First-principles data

compound	space group	system	theory	remark	result	measured
cubic NbGe3	#223	neutral v_{Nb}, supercell size: 32 atoms, chemical potential limit: Nb-rich	GGA-PBE	-	energy of formation 0.62 eV	-
trigonal Sc2AlRu3	#164	-	PET-MAD-S 1.6 (machine-learned potential)	-	bulk elastic modulus 154 GPa	-
trigonal SnO2(10-10) surface	#152	10.6 Å thick	GGA-PBEsol	-	surface energy 0.12 J/m2	-
hexagonal ordered AlSe0.5S0.5	#187	neutral Al_{Se}, supercell of 32 atoms	HSE06 hybrid DFT	-	computed energy gap between occupied and unoccupied states 0.111 eV; max. atomic spin moment ms 0.060 μ_B	-
CdI2-type CoO2	-	nanosheet, 2-layer-thick film	PBE+D3(BJ)	-	density of states within about 0.2 eV of the Fermi energy 0.750 states/eV per atom; spin polarization near EF -78.83 %; max. atomic spin moment ms 0.743 μ_B	-
monoclinic SiC(010) surface	#8	5.8 Å thick	GGA-PBEsol	-	ionization potential (IP) 4.78 eV	SiC (phase not stated): ionisation energy = 6.5 eV (approximate value)
orthorhombic Mg6CuSb	#38	In_{Mg} (next to 10 Mg and 2 Sb), 2.08% In doping	r2SCAN meta-GGA	-	density of states within about 0.4 eV of the Fermi energy 0.328 states/eV per atom	-
tetragonal ordered Zr0.2Ti0.8N(001) surface	#87	6.5 Å thick	GGA-PBEsol	-	avg. NN distance rNN 2.050 angstrom; extent of the slab's atomic coordinates along the surface normal 4.509 angstrom; shortest interatomic distance 1.990 angstrom	-
ZrSn2S6	C2/m	-	HSE06@PBE	-	computed band-gap energy 1.54 eV	-
2H-Si0.5Ge0.5(10-10) surface	-	H-capped slab of thickness 10.2 Å	HSE06@PBE	doubtful: the k-mesh, or the interpolation on it, may be too coarse	ionization potential (IP) 4.73 eV	-
AgCuSn	I4/mmm	(001) surface, 18.9 Å film	PET-OMat-S (machine-learned potential)	-	surface energy 0.46 J/m2	-
orthorhombic ordered InAs0.75Sb0.25	#25	-	GGA-PBE	-	ΔHf -0.21 eV atom⁻¹	-
rock salt SrSe	#225	-	GW (G0W0@PBE)	-	computed band-gap energy 3.39 eV	optical gap = 3.73 eV (NaCl type, 300 K, absorption edge)
β-Si3N4	-	-	r2SCAN+D3(BJ)	-	computed band-gap energy 4.94 eV	Si3N4 (amorphous): band gap = 5.0 eV (approximate value)
rhombohedral ordered PbSe0.5Te0.5(11-20) surface	#166	4.4 Å thick	PET-MAD-S 1.6 (machine-learned potential)	-	surface energy 0.22 J/m2	-
rhombohedral GeSb2Se4	#160	nanosheet, 1 layer thick	r2SCAN meta-GGA	doubtful	ionization potential (IP) 5.81 eV	-
monoclinic Pt3CoGe2Si2	#6	-	GGA-PBE	-	lattice parameter a 5.546 angstrom; length of lattice vector b 3.602 angstrom; lattice parameter c 6.064 angstrom; mass per unit volume 11.59 g/cm^3; avg. NN distance rNN 2.406 angstrom; mean bond length at the Co site for 10-fold coordination 2.618 angstrom	-
SrCd2Sb2	C2/m	-	AM05	-	volume 29.5 Å³/atom	SrCd2Sb2 (P-3m1): volume = 30.04 Å³/atom (diffraction)
trigonal ordered Mg0.25Zn0.75O	#156	-	HSE06@PBE	-	computed widest DOS gap near the Fermi level EF 2.966 eV; computed energy gap between occupied and unoccupied states 2.966 eV	Mg0.25Zn0.75O (alloy, wurtzite, P63mc): band gap = 3.8 eV (film, 300 K, optical absorption)
trigonal Ge3N4	#159	neutral N_{i}, supercell of 28 atoms	PW91	-	net spin magnetisation per cell 1 μ_B; max. atomic spin moment ms 0.473 μ_B	-
ZrTiO4	Pc	(010) surface, 14.9 Å film	SevenNet-0 (machine-learned potential)	-	surface energy 0.93 J/m2	-
rhombohedral BaZrPI	#160	-	PET-OMat-S (machine-learned potential)	-	bulk elastic modulus 41 GPa	-
rhombohedral BiSbTe3	#160	nanosheet, 2-layer-thick film	HSE06@PBE	-	computed smallest direct gap 0.724 eV	-
RhPtAl2	P4/mmm	(110) surface, 6.6 Å film	GGA-PBE	-	density of states within about 0.2 eV of the Fermi energy 0.329 states/eV per atom	-